Calculations on a sheet of SnGeS2 with HSE06@PBE yield an EA of 3.67 eV.

Calculations on the ferroelectric NNaO2(010) surface (film thickness 10.8 Å) with MS2 yield an EA of 4.16 eV.

Calculations on the As2In3P(010) surface in Imm2 (film thickness 6.3 Å) with WC yield an EA of 4.51 eV.

Calculations on the (11-20) surface of CuPt-ordered AlGaAs2 in R3m (6.0 Å film) with RPBE+D3 yield an EA of 4.70 eV.

In the lab, InSe (layered, R3m) shows an electron affinity of 4.45 eV (few layers). With PBE+D3(BJ), we obtain for a sheet of ε-InSe in P-6m2 (2 layers) an EA of 4.59 eV.

Calculations on the Al2As2InP(100) surface in I-4m2 (film thickness 10.1 Å) with DFT (LDA) yield an EA of 4.72 eV.

With HSE06@PBE, we obtain for the Ca2F6Sr(100) surface in I4/mmm (film thickness 5.9 Å) an EA of 0.91 eV.

Calculations on the (010) surface of TaPO in P21/c (5.7 Å film) with DFT-PBE yield an EA of 4.67 eV.

Calculations on a 2D sheet of BiSbSnTe4 with DFT-PBEsol yield an EA of 4.42 eV.

With DFT-PBE, we obtain for a 2D sheet of MoO4W in Cm (layer number N = 1) an EA of 5.50 eV.

With DFT-r2SCAN, we obtain for the AuCsO(100) surface in Cmcm (film thickness 5.8 Å) an EA of 0.86 eV.

When Al2O3 (phase not stated) is measured, the electron affinity is 1.92 eV. With PBE+D3, we obtain for the theta-Al2O3(001) surface (film thickness 10.9 Å) an EA of 4.01 eV.

Calculations on the tetragonal γ-AlLiO2(001) surface (film thickness 4.7 Å) with PW91 yield an EA of 2.64 eV.

In the lab, MgO (rocksalt, Fm-3m) shows an electron affinity of 0.85 eV (300 K). Calculations on the (10-10) surface of wurtzite MgO in P63mc (14.3 Å film) with DFT-r2SCAN yield an EA of 2.10 eV.

Calculations on the AlBi3Ga2(100) surface in I-4m2 (film thickness 9.0 Å) with DFT-PBEsol yield an EA of 4.02 eV.

With DFT-PBEsol, we obtain for the LaLuO3(11-20) surface in P3m1 (film thickness 3.8 Å) an EA of 1.58 eV.